| crystal | space group | functional | remark | result | experiment |
|---|---|---|---|---|---|
| CuLaSi3Y | Fmmm | DFT (r2SCAN) | metallic, and in good metals electrons carry most of the heat | bulk over shear modulus 1.37; longitudinal sound speed 6.16 km/s; transverse sound speed 3.75 km/s; mean sound speed 4.14 km/s; Debye temperature 453 K; minimum lattice thermal conductivity 1.0 W/(m K) | - |
| HfPTi2 | Cmcm | DFT (r2SCAN) | - | nearest neighbours (Ti–P) 2.52 Å; nearest neighbours (Hf–P) 2.71 Å | - |
| ScRh3 | Pm-3m | DFT (r2SCAN) | - | formation energy -0.65 eV/atom | formation enthalpy = -207 kJ/mol (give or take 0.015, by direct synthesis calorimetry) |
| Ag2BiMg | P4/mmm | DFT (r2SCAN) | metallic, and in good metals electrons carry most of the heat | bulk over shear modulus 4.72; longitudinal sound speed 3.11 km/s; transverse sound speed 1.27 km/s; mean sound speed 1.43 km/s; Debye temperature 154 K; minimum lattice thermal conductivity 0.41 W/(m K) | - |